We ran SevenNet-l3i5 (machine-learned potential) on NbCoNiAl (F-43m, cubic) (+1% [111] uniaxial strain) and found that its volume is 13.3 Å³ per atom.

We ran r²SCAN+D3(BJ)-ATM on Fr2LaInI6 (Fm-3m, cubic) and found that its volume is 53.0 Å³ per atom.

We ran PET-MAD-S 1.6 (machine-learned potential) on Fr4CuBr3 (Cmmm, orthorhombic) and found that its volume is 48.9 Å³ per atom.

When MgHg3RhNi (C2/m, monoclinic) (P = 4 GPa) is calculated with r²SCAN+rVV10, the volume is 18.9 Å³ per atom.

When LaMnGa (P4/nmm) is calculated with TM (remark: not the ground state; doubtful), the volume is 22.0 Å³ per atom.

We ran LDA on ZnGeN2 (I-42d) (+1% biaxial strain in the (001) plane) and found that its volume is 11.2 Å³ per atom. Experiment gives unstrained ZnGeN2 (Pna21) a volume of 11.40 Å³/atom (diffraction).

We ran r²SCAN+D3(BJ) on VW3 (Fm-3m, cubic) and found that its volume is 15.0 Å³ per atom.

We ran r²SCAN+D3(BJ) on VN2S6 (R3, rhombohedral) ((0001) biaxial strain, ε = +2.25%) and found that its volume is 17.9 Å³ per atom.

When Ta2Ru2VN5 (P-6m2, hexagonal) is calculated with PET-OMat-S (machine-learned potential), the volume is 10.3 Å³ per atom.

We ran HSE06+D3(BJ) on Sn2PtS3Se3 (P3m1) (-1.2% uniaxial strain along [0001]) and found that its volume is 21.3 Å³ per atom.

We ran PET-OMat-S+D3(BJ) (machine-learned potential) on ZrS2 (R-3m, rhombohedral) and found that its volume is 22.3 Å³ per atom.

We ran vdW-DF2 on SnSc4Se7 (P-3m1, trigonal) and found that its volume is 27.3 Å³ per atom.